{"formula": "TaNbO4", "sg": "#65", "xc": "GGA-PBEsol", "lattice parameter a [angstrom]": 6.972, "b-axis length [angstrom]": 6.979, "length of lattice vector c [angstrom]": 2.880, "crystallographic density Dx [g/cm3]": 8.008, "average distance from each atom to its closest neighbor [angstrom]": 2.013, "minimum first-shell coordination distance d_min of O [angstrom]": 1.998}
{"formula": "Rb2Sn2O3", "sg": "#166", "xc": "GGA-PBE", "lattice parameter a [angstrom]": 6.238, "length of lattice vector c [angstrom]": 15.34, "crystallographic density Dx [g/cm3]": 4.398, "average distance from each atom to its closest neighbor [angstrom]": 2.380, "minimum first-shell coordination distance d_min of O [angstrom]": 2.083, "first-shell O bond distance (max.) [angstrom]": 2.083, "experiment": "a = 6.086, c = 15.101 Å (diffraction)"}
{"formula": "Hf4TiN5", "sg": "C2/m", "xc": "GGA-PBEsol", "lattice parameter a [angstrom]": 10.43, "b-axis length [angstrom]": 3.143, "length of lattice vector c [angstrom]": 7.697, "crystallographic density Dx [g/cm3]": 12.57, "average distance from each atom to its closest neighbor [angstrom]": 2.198, "conventional-cell β [degrees]": 119.5}
{"formula": "IrCo4Al7", "sg": "#47", "case": "under biaxial strain of +0.5% in the (001) plane", "xc": "GGA-PBE", "lattice parameter a [angstrom]": 4.190, "b-axis length [angstrom]": 5.315, "length of lattice vector c [angstrom]": 8.114, "crystallographic density Dx [g/cm3]": 5.669, "average distance from each atom to its closest neighbor [angstrom]": 2.431, "minimum first-shell coordination distance d_min of Co [angstrom]": 2.401}
{"formula": "MgZnO2", "sg": "#12", "case": "-2.4% [100] uniaxial strain", "xc": "GGA-PBEsol", "lattice parameter a [angstrom]": 9.713, "b-axis length [angstrom]": 3.014, "length of lattice vector c [angstrom]": 8.501, "crystallographic density Dx [g/cm3]": 5.361, "average distance from each atom to its closest neighbor [angstrom]": 2.100, "minimum first-shell coordination distance d_min of O [angstrom]": 2.093}
{"formula": "rock-salt tantalum(IV) carbide", "sg": "#225", "case": "+1% [111] uniaxial strain", "xc": "GGA-PBE", "lattice parameter a [angstrom]": 4.484, "crystallographic density Dx [g/cm3]": 14.22, "average distance from each atom to its closest neighbor [angstrom]": 2.242, "minimum first-shell coordination distance d_min of Ta [angstrom]": 2.242, "first-shell Ta bond distance (max.) [angstrom]": 2.242, "avg. transverse strain εT [%]": -0.282, "experiment": "unstrained TaC (Fm-3m): a = 4.445 Å (X-ray diffraction); unstrained TaC (NaCl type, Fm-3m): density 14.65 g/cm³ (X-ray)"}
{"formula": "β-WB", "sg": "Cmcm", "case": "+1.5% uniaxial strain along [001]", "xc": "r2SCAN meta-GGA", "lattice parameter a [angstrom]": 3.153, "b-axis length [angstrom]": 8.420, "length of lattice vector c [angstrom]": 3.146, "crystallographic density Dx [g/cm3]": 15.48, "average distance from each atom to its closest neighbor [angstrom]": 2.110, "minimum first-shell coordination distance d_min of B [angstrom]": 1.887, "experiment": "WB (Cmcm): a = 3.135, b = 8.454, c = 3.066 Å (on the paper's own axes); unstrained WB (β, Cmcm): density 16 g/cm³"}
{"formula": "Ti2CS2", "sg": "I4/mmm", "case": "at 6 GPa", "xc": "PBE+D3(BJ)", "lattice parameter a [angstrom]": 4.026, "length of lattice vector c [angstrom]": 9.195, "crystallographic density Dx [g/cm3]": 3.829, "average distance from each atom to its closest neighbor [angstrom]": 2.209}
{"formula": "Mn2PCl", "sg": "#166", "case": "under 3 GPa pressure", "xc": "GGA-PBE", "lattice parameter a [angstrom]": 3.647, "length of lattice vector c [angstrom]": 17.69, "crystallographic density Dx [g/cm3]": 4.309, "average distance from each atom to its closest neighbor [angstrom]": 2.475, "minimum first-shell coordination distance d_min of P [angstrom]": 2.357, "first-shell P bond distance (max.) [angstrom]": 2.357}
{"formula": "Ta3NbC4", "sg": "#12", "xc": "r2SCAN meta-GGA", "lattice parameter a [angstrom]": 10.49, "b-axis length [angstrom]": 3.159, "length of lattice vector c [angstrom]": 5.480, "crystallographic density Dx [g/cm3]": 12.70, "average distance from each atom to its closest neighbor [angstrom]": 2.231, "conventional-cell β [degrees]": 100.1}
{"formula": "InGa5As5Sb", "sg": "P3m1", "case": "-2.4% biaxial strain in the (0001) plane", "xc": "r2SCAN meta-GGA", "lattice parameter a [angstrom]": 4.004, "length of lattice vector c [angstrom]": 20.57, "crystallographic density Dx [g/cm3]": 5.582, "average distance from each atom to its closest neighbor [angstrom]": 2.467, "minimum first-shell coordination distance d_min of In [angstrom]": 2.550, "first-shell In bond distance (max.) [angstrom]": 2.638}
{"formula": "K2AgSbBr6", "sg": "#225", "case": "under 4 GPa pressure", "xc": "r2SCAN meta-GGA", "lattice parameter a [angstrom]": 10.71, "crystallographic density Dx [g/cm3]": 4.255, "average distance from each atom to its closest neighbor [angstrom]": 2.884, "minimum first-shell coordination distance d_min of Ag [angstrom]": 2.651, "first-shell Ag bond distance (max.) [angstrom]": 2.651, "relative volume change [%]": -10.82}
{"formula": "TaMoCo6", "sg": "#187", "case": "under biaxial strain of -1.5% in the (0001) plane", "xc": "GGA-PBEsol", "lattice parameter a [angstrom]": 4.993, "length of lattice vector c [angstrom]": 4.099, "crystallographic density Dx [g/cm3]": 11.83, "average distance from each atom to its closest neighbor [angstrom]": 2.423, "minimum first-shell coordination distance d_min of Ta [angstrom]": 2.497, "first-shell Ta bond distance (max.) [angstrom]": 2.548}
{"formula": "Ge5Si3", "sg": "#156", "xc": "GGA-PBE", "lattice parameter a [angstrom]": 3.986, "length of lattice vector c [angstrom]": 13.09, "crystallographic density Dx [g/cm3]": 4.127, "average distance from each atom to its closest neighbor [angstrom]": 2.433, "minimum first-shell coordination distance d_min of Ge [angstrom]": 2.419, "first-shell Ge bond distance (max.) [angstrom]": 2.492}
{"formula": "HfTi3Si2Ge2", "sg": "#6", "case": "under 1.5 GPa pressure", "xc": "GGA-PBEsol", "lattice parameter a [angstrom]": 5.080, "b-axis length [angstrom]": 3.686, "length of lattice vector c [angstrom]": 6.619, "crystallographic density Dx [g/cm3]": 7.015, "average distance from each atom to its closest neighbor [angstrom]": 2.526, "minimum first-shell coordination distance d_min of Si [angstrom]": 2.468}
{"formula": "Mo6PtAl", "sg": "#200", "xc": "GGA-PBEsol", "lattice parameter a [angstrom]": 4.942, "crystallographic density Dx [g/cm3]": 10.98, "average distance from each atom to its closest neighbor [angstrom]": 2.510, "minimum first-shell coordination distance d_min of Mo [angstrom]": 2.426, "first-shell Mo bond distance (max.) [angstrom]": 3.026}